{"compound": "La4NiTi2N7", "space_group": "P42/mmc", "method": "r2SCAN meta-GGA", "bulk elastic modulus [GPa]": 138}
{"compound": "B1 scandium antimonide", "method": "r2SCAN meta-GGA", "bulk elastic modulus [GPa]": 71, "observed": "bulk modulus 58 GPa (powder, synchrotron X-ray diffraction under pressure)"}
{"compound": "VCa4O5", "space_group": "C2/m", "method": "r2SCAN meta-GGA", "bulk elastic modulus [GPa]": 125}
{"compound": "TiCaBaF7", "space_group": "P2_1/c", "method": "r2SCAN+U", "bulk elastic modulus [GPa]": 53}
{"compound": "defect chalcopyrite mercury gallium selenide", "space_group": "I-4", "method": "r2SCAN+rVV10", "bulk elastic modulus [GPa]": 41, "observed": "bulk modulus 39 GPa (powder, high-pressure XRD to 13.2 GPa in methanol-ethanol)"}
{"compound": "InHg2AgTe4", "space_group": "P-42m", "method": "r2SCAN+rVV10", "bulk elastic modulus [GPa]": 44}
{"compound": "Fe3La2Si4", "space_group": "Cmcm", "method": "r2SCAN meta-GGA", "bulk elastic modulus [GPa]": 98}
{"compound": "Ir5Ni5Ba4Rb6O30", "space_group": "R-3m", "method": "r2SCAN meta-GGA", "bulk elastic modulus [GPa]": 88}
{"compound": "Cs4AgAu3", "space_group": "Im-3m", "method": "r2SCAN meta-GGA", "bulk elastic modulus [GPa]": 13}
{"compound": "Al11Ni12Si", "space_group": "P-3m1", "method": "r2SCAN meta-GGA", "bulk elastic modulus [GPa]": 179}
{"compound": "ZrSiO4", "space_group": "P2/c", "method": "r2SCAN meta-GGA", "bulk elastic modulus [GPa]": 237, "observed": "ZrSiO4 (zircon, I41/amd): bulk modulus 224.9 GPa (single crystal, 300 K, single-crystal X-ray diffraction in diamond-anvil cell)"}
{"compound": "K3MnGa2O10H4", "space_group": "C2", "method": "r2SCAN meta-GGA", "bulk elastic modulus [GPa]": 23}
{"compound": "AlMn3La2Sr2Si4B12", "space_group": "C2", "method": "r2SCAN meta-GGA", "bulk elastic modulus [GPa]": 116}
{"compound": "Ruddlesden-Popper distrontium iridium tetroxide", "method": "r2SCAN meta-GGA", "bulk elastic modulus [GPa]": 142, "observed": "bulk modulus 162 GPa (20 K, synchrotron powder XRD in a diamond anvil cell with helium)"}
{"compound": "Si2O3Se", "space_group": "Ima2", "method": "r2SCAN meta-GGA", "bulk elastic modulus [GPa]": 26}
{"compound": "Os2VGe", "space_group": "Fm-3m", "method": "r2SCAN meta-GGA", "bulk elastic modulus [GPa]": 292}